Calculated properties

Calculations on Li4PbN2 [I41/amd] with PBE+D3(BJ) (remark: doubtful: it includes the strain energy of another functional's geometry) yield a heat of formation of -0.21 eV atom⁻¹.
With r2SCAN, we obtain for Ga3As2Sb [P3m1, No. 156] a heat of formation of -0.35 eV atom⁻¹.
Calculations on HfTi4C2N3 [R3m, No. 160] with PET-OMat-S (machine-learned potential) yield an incompressibility of 253 GPa.
With PBEsol, we obtain for ThCoGa4 [Cmcm, No. 63] (-3% uniaxial strain parallel to [001]) an E(ε) − E(0) of 5.563 meV atom⁻¹ and a uniaxial tensile stress (negative in compression) of -3.679 GPa.
Calculations on Li5MoNAs2 [P4/mmm, No. 123] with MACE-MPA-0 (machine-learned potential) yield a wavenumber of the lowest-lying optical phonon at the Brillouin zone centre (negative if imaginary) of -162.3 1/cm.
Calculations on Fe3NiB2 [Fmm2, No. 42] ((001) in-plane biaxial strain of -2%) with LDA yield a magnetization M of 0.65 μ_B/atom.
Calculations on lithium aluminum ditelluride [I-42d, No. 122] with PET-OMat-S+D3(BJ) (machine-learned potential) yield a mean atomic volume of 28.9 A^3/atom.
With vdW-DF-C09, we obtain for Au3Ag3Sn2 [Pm, No. 6] (remark: doubtful: it includes the strain energy of another functional's geometry) a heat of formation of 0.06 eV atom⁻¹.
With PBEsol, we obtain for niobium(IV) oxide [I4_1/amd, No. 141] (ε = +3% along [001], all other strain components zero) a density of states within about 0.2 eV of the Fermi energy of 0.261 states/eV per atom, an E(ε) − E(0) of 8.145 meV atom⁻¹ and a uniaxial tensile stress (negative in compression) of 7.727 GPa.
Calculations on PbSb2Te4 [R-3m, No. 166] ((0001) biaxial strain, ε∥ = +4.5%, ε⊥ = 0) with LDA yield an E(ε) − E(0) of 38.33 meV atom⁻¹ and an avg. in-plane stress (+ = tension) of 3.908 GPa.
With r2SCAN, we obtain for LiLa2FeO6 [R-3, No. 148] ((0001) in-plane biaxial strain of +2.4%) a lattice strain Δd/d0 of the (0001) planes of -1.436 %.
Calculations on Cd2MnO4 [Fmmm, No. 69] (pressurized to 7.5 GPa) with revPBE yield a magnetization M of 0.00 μ_B/atom.
Calculations on WMoS2Te2 [P-6m2] (+1.5% shear strain between [11-20] and [0001]) with r2SCAN+rVV10 yield an E(ε) − E(0) of 0.256 meV atom⁻¹ and a shear stress τ of 0.256 GPa.
With LDA, we obtain for scandium orthoaluminate [C2/m, No. 12] ((001) in-plane biaxial strain of -1.5%) an E(ε) − E(0) of 5.396 meV atom⁻¹ and an avg. in-plane stress (+ = tension) of -5.545 GPa.
With PBEsol, we obtain for CsCl-type CsBr [Pm-3m] (remark: without LO-TO splitting) a highest phonon wavenumber at q = 0 (without LO–TO splitting) of 69 1/cm. Experimentally, CsBr (Pm-3m) has a highest zone-centre phonon of 76.39 cm⁻¹ (measured phonon dispersion).
Calculations on SnGe3 [R3m, No. 160] (-0.5% uniaxial strain parallel to [11-20]) with r2SCAN yield a mean atomic volume of 25.8 A^3/atom.
Calculations on Ga8P5As3 [Pm] (+1.5% biaxial strain in the (100) plane) with PBE yield a unit-cell parameter a of 6.780 Å, a b of 4.003 Å, a lattice constant c of 13.19 Å, a ρ of 4.350 g/cm3, a mean nearest-neighbor separation of 2.412 Å and a minimum distance from As to its nearest neighbors of 2.467 Å.
With SevenNet-l3i5 (machine-learned potential), we obtain for Ag3Bi2SbO6 [P-3m1] (remark: without LO-TO splitting) a highest phonon wavenumber at q = 0 (without LO–TO splitting) of 362 1/cm.
Calculations on Al2SeS [P-6m2, No. 187] with PBE+D3(BJ) yield a wavenumber of the lowest-lying optical phonon at the Brillouin zone centre (negative if imaginary) of 23.82 1/cm, an average ε∞ of 6.365, a direction-averaged n(0) of 2.523 and a birefringence (ne − no) of -0.332.
Calculations on TiMo5N6 [C2/m, No. 12] with PBEsol+SOC yield a density of states within about 0.4 eV of the Fermi energy of 0.400 states/eV per atom.
Calculations on ScLaSi2O7 [C2, No. 5] with r2SCAN0 yield a calculated smallest direct gap of 7.821 eV.
Calculations on Hf2NbTiO8 [I-42m, No. 121] with HSE06 yield a magnetization M of 0.08 μ_B/atom.
With r2SCAN, we obtain for a sheet of ZrMo2O8 (+2% biaxial strain in its plane) a calculated electronic band gap of 3.66 eV.
Calculations on molybdenum mononitride [P6_3/mmc, No. 194] (using the NbN cell parameters) with PET-MAD-S 1.6 (machine-learned potential) yield an incompressibility of 245 GPa. Experimentally, unstrained MoN (hexagonal delta, P63mc) has a bulk modulus of 335 GPa (powder, synchrotron XRD in diamond-anvil cell).
With PBEsol, we obtain for diplatinum silicide [P6_3/mmc, No. 194] (pressurized to 20 GPa) a density of states within about 0.2 eV of the Fermi energy of 0.447 states/eV per atom.
With PBEsol, we obtain for Pb2SeTe [R-3m, No. 166] a ρ of 8.412 g/cm3, a mean nearest-neighbor separation of 3.097 Å, a unit-cell parameter a of 4.426 Å, a lattice constant c of 21.68 Å and an avg. NN distance at the Pb site (6 neighbors) of 3.131 Å.
Calculations on Cs6OCl4 [R-3c, No. 167] ((0001) in-plane biaxial strain of +1%) with PBE yield a unit-cell parameter a of 13.71 Å, a lattice constant c of 16.86 Å, a ρ of 3.466 g/cm3, a mean nearest-neighbor separation of 3.140 Å, a minimum distance from Cl to its nearest neighbors of 3.470 Å and a longest Cl–neighbour distance in the first coordination sphere of 3.931 Å. Measurements on unstrained Cs6OCl4 (R-3c) find a = 13.247, c = 16.58 Å (diffraction).
With PBE+U, we obtain for SrMo2Cr2O9 [I4/mmm, No. 139] a magnetization M of 0.56 μ_B/atom.
Calculations on ScInN2 [P4/mmm, No. 123] (ε = +3.6% along [110], all other strain components zero) with PBEsol (remark: without LO-TO splitting) yield a highest phonon wavenumber at q = 0 (without LO–TO splitting) of 500 1/cm.
Calculations on LiGaVS4 [Imma, No. 74] ((100) in-plane biaxial strain of +2%) with PBEsol yield a density of states within about 0.4 eV of the Fermi energy of 0.448 states/eV per atom, a spin polarisation near the Fermi level of 60.70 %, a largest local magnetic moment (spin contribution) of 0.947 μB, an E(ε) − E(0) of 4.527 meV atom⁻¹ and an avg. in-plane stress (+ = tension) of 1.942 GPa.
Calculations on indium(III) antimonide-I with PBEsol yield a unit-cell parameter a of 6.522 Å, a ρ of 5.665 g/cm3, a mean nearest-neighbor separation of 2.824 Å, a minimum distance from In to its nearest neighbors of 2.824 Å and a longest In–neighbour distance in the first coordination sphere of 2.824 Å. Experiment gives it a = 6.48 Å (cubic) and a density of 5770 kg/m³ (cubic -43m).
With PBE, we obtain for PbCdCl4 [P4/mmm] a calculated electronic band gap of 2.03 eV.